Computed values

Compound & Space group & Case & Method & Remark & Result & experiment \\
\hline
WMo2S6 & - & sheet & GFN1-xTB (tight binding) & - & effective mass of electrons 0.48 m0 & - \\
ZrSiO4 (zirconium(IV) silicate) & F-43m & under 5 GPa pressure & rigid-ion Morse (force field) & - & volume 23.4 A^3/atom & ZrSiO4 (I41/amd) at ambient pressure: volume 10.90 Å³/atom (diffraction) \\
orthorhombic barium dihydride & - & -2.4% uniaxial deformation along [100] & PBEsol & - & volume 17.3 A^3/atom & unstrained BaH2 (Pnma): volume 18.54 Å³/atom (diffraction) \\
S & P3221 & - & PBE+D3(BJ) & - & volume 23.3 A^3/atom & S (Fddd): volume 25.78 Å³/atom (diffraction) \\
Sc2TaSbN4 & P-6m2 & - & PBE & - & calculated energy gap 0.00 eV & - \\
PbAl2HfO6 & P4/mmm & at 2 GPa & PBE & - & calculated minimum direct energy gap 3.103 eV & - \\
K2TaNbO6 & R3m & (0001) biaxial strain, ε = -1.5% & PBE & - & volume 12.9 A^3/atom & - \\
Janus SnSSe & - & (0001) in-plane biaxial strain of +1%, no out-of-plane cell relaxation & PBE0 & - & calculated minimum direct energy gap 2.402 eV & - \\
CuSe (cupric selenide) & F-43m & - & r2SCAN & doubtful: it includes the strain energy of another functional's geometry & relative total energy (Cmcm phase taken as zero) -3.09 meV atom⁻¹ & - \\
Pd4Al3Pb & R3 & - & PET-MAD-S 1.6 (machine-learned potential) & - & VRH shear modulus G 46.51 GPa; Hill Young's modulus EH 124.3 GPa; c11 195.0 GPa; c12 91.74 GPa; c13 94.43 GPa; c33 192.0 GPa & - \\
CoNiAl2 & P4/mmm & - & LDA & without LO-TO splitting & maximum zone-center phonon frequency (no LO-TO splitting) 397 cm⁻¹ & - \\
ReCoSi2 & P21 & - & PBEsol & - & unit cell dimension a 4.643 Å; cell parameter along the b axis 4.552 Å; length of lattice vector c 4.656 Å; crystal density 10.17 g/cm³; ⟨dNN⟩ 2.322 Å; cell angle beta (conventional cell) 90.51 ° & - \\